Computed values

Calculations on Sn$_{2}$SiGeSe$_{8}$ [P-1] (at 2 GPa) with PBEsol yield a unit cell dimension a of 6.315 Å, a b of 6.353 Å, a lattice parameter c of 7.042 Å, a D$_{calc}$ of 5.727 g/cm3, a ⟨d$_{NN}$⟩ of 2.514 Å and a shortest bond length from Se to its first coordination sphere of 2.359 Å.

With PBE, we obtain for ordered In$_{0.5}$Ga$_{0.5}$AlO$_{3}$ [R3, rhombohedral] a lowest zone-centre optic mode frequency (negative when imaginary) of 150.6 cm⁻¹, a one-third of the trace of the high-frequency dielectric tensor of 3.996, a polarization-averaged long-wavelength refractive index of 1.999 and a Δn (n$_{e}$ − n$_{o}$) of 0.000.

Calculations on K2TaVO6 [Amm2] (-1.5% biaxial strain in the (001) plane) with HSE06 yield a calculated direct band gap of 3.895 eV.

With MACE-MPA-0 (machine-learned potential), we obtain for Sr$_{3}$Fe$_{2}$O$_{5}$ [Immm] (biaxially strained by -1% in the (001) plane) an average volume per atom of 15.0 Å^3/atom.

Calculations on Sb$_{2}$Se$_{2}$Te [R-3m] ((0001)-plane biaxial strain: +3%, cell clamped out of plane) with PBE+D3(BJ) yield a calculated band gap E$_{g}$ of 0.20 eV.

With PBE, we obtain for CuH$_{2}$AsO$_{4}$ [Pna2$_{1}$] a unit cell dimension a of 7.155 Å, a lattice parameter c of 7.088 Å, a D$_{calc}$ of 3.271 g/cm3, a ⟨d$_{NN}$⟩ of 1.376 Å, a shortest bond length from O to its first coordination sphere of 1.002 Å and a distance from O to its farthest first-shell neighbor of 1.715 Å.

Calculations on Pb$_{2}$CuHgO$_{4}$ [P4/mmm] with WC (remark: doubtful: it includes the strain energy of another functional's geometry) yield a formation energy per atom of -0.78 eV per atom.

With r²SCAN, we obtain for diamond cubic Si [Fd-3m] an average volume per atom of 20.2 Å^3/atom. In experiments on Si (Fd-3m), the volume is 20.02 Å³/atom (298 K, diffraction).

Calculations on SnGeO4 [Pmn21] (+3% uniaxial strain along [100]) with PBEsol yield a hole effective mass (harmonic mean over directions) of 1.430 m0, a strain energy E$_{s}$ of 8.748 meV atom⁻¹ and an applied uniaxial stress (σ > 0 for tension) of 8.619 GPa.

Calculations on ScTaIn2 [Cmmm] with PET-OMat-S (machine-learned potential) yield a K$_{0}$ of 97 GPa.

Calculations on Pb$_{2}$ZrTiO$_{6}$ [Pmm2] with SevenNet-l3i5 (machine-learned potential) yield an average volume per atom of 14.1 Å^3/atom.

Calculations on La2ScAlO6 [R-3] with BLYP yield a calculated band gap E$_{g}$ of 4.37 eV.

Calculations on WVO4 [P21/c] (spins alternating (001) planes) with PBE yield a unit cell dimension a of 5.569 Å, a b of 4.758 Å, a lattice parameter c of 5.589 Å, a D$_{calc}$ of 7.554 g/cm3 and a ⟨d$_{NN}$⟩ of 1.971 Å.

Calculations on Hf$_{3}$SiO$_{8}$ [Immm] with PBEsol yield a formation energy per atom of -3.33 eV per atom.

Calculations on In$_{2}$CuSn [C2/m] (at 1 GPa) with PBEsol+D3(BJ) yield a calculated band gap E$_{g}$ of 0.00 eV.

Calculations on WReS$_{2}$Se$_{2}$ [P-6m2] (at 6 GPa) with LDA (remark: doubtful) yield a D(E$_{F}$) of 0.792 states/eV per atom.

Calculations on Ru$_{3}$Nb$_{2}$N$_{5}$ [R-3m] with PET-OMat-S (machine-learned potential) yield an elastic modulus C$_{44}$ of 60.05 GPa, a VRH Poisson's ratio of 0.392, an aggregate compressional wave velocity V$_{P}$ of 6.431 km/s, a polycrystalline transverse sound velocity of 2.713 km/s and a Debye temperature derived from elastic moduli of 420.9 K.

Calculations on hcp Mg [P63/mmc] (-2.4% biaxial strain in the (11-20) plane) with EAM (force field) yield a lowest zone-centre optic mode frequency (negative when imaginary) of 112.7 cm⁻¹.

Calculations on Fe$_{2}$CoNi [P4/mmm] (-0.75% uniaxial strain parallel to [100]) with LDA yield a D(E$_{F}$) of 1.268 states/eV per atom, a mean Fermi velocity ⟨v$_{F}$⟩ of 2.749 10⁵ m/s, a spin polarization P close to the Fermi level of -17.80 % and a largest single-site spin moment (m$_{max}$) of 2.437 Bohr magnetons.

With r²SCAN, we obtain for Cu$_{4}$In$_{3}$AlO$_{8}$ [P2/m] (under uniaxial strain of +1% in the [001] direction, other dimensions fixed) a strain energy E$_{s}$ of 1.310 meV atom⁻¹ and an applied uniaxial stress (σ > 0 for tension) of 3.786 GPa.

Calculations on ScBSb$_{2}$ [Amm2] with PBEsol yield a D$_{calc}$ of 6.027 g/cm3, a ⟨d$_{NN}$⟩ of 2.396 Å, a unit cell dimension a of 20.16 Å, a b of 5.602 Å, a lattice parameter c of 5.843 Å and an average distance from the Sb site to the atoms in its nearest-neighbour shell of 2.265 Å.

Calculations on ordered In$_{0.5}$Ga$_{0.5}$S [P-6m2] with PBE+D3 (remark: without LO-TO splitting) yield a top zone-centre optical mode of 337 cm⁻¹.

Calculations on ZrGeSi4N8 [Pm] (-1.2% biaxial strain in the (001) plane) with MACE-MPA-0 (machine-learned potential) yield an average volume per atom of 11.8 Å^3/atom.

Calculations on B3 BeS (under uniaxial strain of +1.5% in the [001] direction, other dimensions fixed) with LDA yield a strain energy E$_{s}$ of 1.412 meV atom⁻¹ and an applied uniaxial stress (σ > 0 for tension) of 2.508 GPa.

Calculations on VOCl [Pmmn] (biaxially strained by +0.75% in the (001) plane) with r2SCAN+rVV10 yield a largest single-site spin moment (m$_{max}$) of 1.528 Bohr magnetons, a strain energy E$_{s}$ of 1.125 meV atom⁻¹ and a mean in-plane normal stress in the tension-positive convention of 1.461 GPa. As measured, unstrained VOCl (orthorhombic, Pmmn) has an ordered moment of 1.48 μB (for V, 4 K).

Calculations on ordered Sn$_{0.25}$Ge$_{0.75}$ [P3m1] (under +4.5% shear between [1-100] and [11-20]) with PBEsol yield a calculated band gap E$_{g}$ of 0.00 eV.

Calculations on rutile TiO$_{2}$ (biaxially strained by -1% in the (001) plane) with PBEsol yield an out-of-plane strain normal to (001) of 0.681 %.

Calculations on HfSnS$_{4}$ [P-3m1] ((0001)-plane biaxial strain: +2.4%, cell clamped out of plane) with PW91 yield a calculated band gap E$_{g}$ of 0.91 eV.

Calculations on beta-Ge3N4 [P63/m] with MS2 (remark: doubtful: it includes the strain energy of another functional's geometry) yield a formation energy per atom of -0.20 eV per atom. Experimentally, Ge3N4 (phase not stated) has a formation enthalpy of -0.0967 eV/atom (298 K).

With PBEsol, we obtain for HfZrTi$_{2}$O$_{8}$ [Pmm2] a formation energy per atom of -3.25 eV per atom.

Calculations on hexagonal La2O3 [P-3m1] with PW91 yield an average volume per atom of 16.7 Å^3/atom. When La2O3 (Ia-3) is measured, the volume is 18.62 Å³/atom (diffraction).

With PBE, we obtain for ScAlO$_{3}$ [R32] (-2.4% uniaxial strain parallel to [0001]) a mean transverse normal strain of 0.573 %.